Computed values

PBEsol gives cubic BaMoO$_{3}$ a magnetization M of 0.00 μ_B/atom. isotropic Eliashberg theory in PBEsol gives cubic copper diselenide an isotropic Eliashberg T$_{c}$ of 2.9 K. Experimentally, it has a superconducting temperature of 2.4 K (by resistivity and specific heat, on a single crystal). optB86b-vdW predicts that Ba$_{2}$Ga (C2/m) has a magnetization M of 0.00 μ_B/atom. r2SCAN predicts that BaIrIn$_{4}$ (Pmma) has a G of 32 GPa and an elastic modulus of 80 GPa. r2SCAN gives CuAlTeSe (Cc) a lattice thermal conductivity along the most conductive direction at 300 K (BTE, r2SCAN) of 7.15 W m⁻¹ K⁻¹ and a lattice thermal conductivity enhancement on isotopic purification at 300 K (r2SCAN) of 1.25 %. AMSET without the carriers' screening of phonons (r2SCAN's bands fitted to HSE06's, with spin-orbit coupling) predicts that AgGaO$_{2}$ (silver gallium oxide) (Pna2$_{1}$) (temperature: 300, bands: hse06, carriers: holes, doping: 19) has an AMSET-calculated hole mobility μ$_{h}$ at 300 K of 1 cm² V⁻¹ s⁻¹, a hole drift mobility along the second-best axis at T = 300 K from AMSET of 1 cm² V⁻¹ s⁻¹, a POP share of the total hole scattering rate at 300 K (pure crystal) of 57 %, an intrinsic hole–polar-phonon scattering rate at 300 K of 225.9 per ps, a hole drift mobility μ computed using AMSET at a carrier density of 10¹⁹ cm⁻³ and 300 K of 1 cm² V⁻¹ s⁻¹ and a p-type conductivity at p = 10¹⁹ cm⁻³ and 300 K (AMSET) of 1 S/cm. r2SCAN gives SrRuO$_{4}$ (I4$_{1}$/a) a density ρ of 4.80 g/cc, a formation energy with respect to competing phases of -2 meV per atom and a cohesive energy (E$_{coh}$) of 5.05 eV/atom. r2SCAN gives Cu$_{2}$GeTe$_{2}$Se (Cmc2$_{1}$) a Λ$_{50}$ at 300 K (phonon BTE, r2SCAN) of 68.1 nm and a four-phonon contribution to the total scattering rate of heat-carrying phonons at 300 K (BTE, r2SCAN) of 13.1 %.